Computed values

Formula	Symmetry	Case	Method	Result	experiment
LaNi4Si	Cmmm	-	DFT (r2SCAN)	ΔEf -0.5 eV/atom	-
Mg4Ag11Be	Pm-3m	-	DFT (r2SCAN)	incompressibility 89 GPa	-
Zr2O	P-3m1	-	DFT (r2SCAN)	magnetic moment 0.0 μ_B/atom	-
RbBa2Sr2Ca2H5S4	Ccce	-	a fit to the RPA's screening (on r2SCAN's bands)	inverse screening length μ 1.21 Å⁻¹	-
ErRh3Be2	Imma	(121) surface	DFT (PBEsol)	work function 4.4 eV	-
K2Ag(HF2)I2	C2221	H vacancy	the study of a defect (r2SCAN+rVV10, against HSE06's band edges, with one trapped carrier's self-interaction removed)	defect formation enthalpy at mid-gap EF under the growth conditions most favourable to the defect -0.15 eV	-
(105)-oriented Ga2S3 surface	I-42d	-	DFT (r2SCAN)	surface energy σ 0.5 J/m²	-
KLu2Sc3Ir4Au2	P4/mmm	-	DFT (PBEsol)	incompressibility 105 GPa	-
joegoldsteinite (MnCr2S4)	-	-	DFT (r2SCAN)	ΔEf -1.1 eV/atom	-
FeTeS	Pmn2_1	-	DFT (r2SCAN)	mean atomic volume 17 Å³/atom	-
(0001)-oriented RbSc2HfTi2N6 surface	P-3m1	-	DFT (r2SCAN)	work function 2.5 eV	-
Li4ZnTeO6	C2	-	hybrid DFT (HSE06)	calculated bandgap 4.9 eV	-
MnCo4Ga3	Pmmm	-	DFT (r2SCAN)	ΔEf -0.2 eV/atom	-
Na2Ba4O5	R-3m	-	hybrid DFT (HSE06)	calculated smallest direct gap 4.20 eV	-
YBe2	P6/mmm	-	DFT (r2SCAN)	theoretical density 3.51 g/cm^3; energy above the convex hull of competing phases 184 meV/atom; atomisation energy per atom 3.86 eV/atom; electronic DOS g(EF) 0.81 per eV per atom	-
layered LiCoO2	-	-	r2SCAN+U	mean atomic volume 8 Å³/atom	volume 8.06 Å³/atom (diffraction)